First-principles data

Q: What does HSE give for Mg2CdTe3 in Cc?
A: The theoretical band gap is 2.65 eV.

When ZrS2 (1T, P-3m1) is measured, the band gap is 1.7 eV.
Task: estimate the HSE result for zirconium disulfide in Pbca.
Answer: theoretical band gap 1.83 eV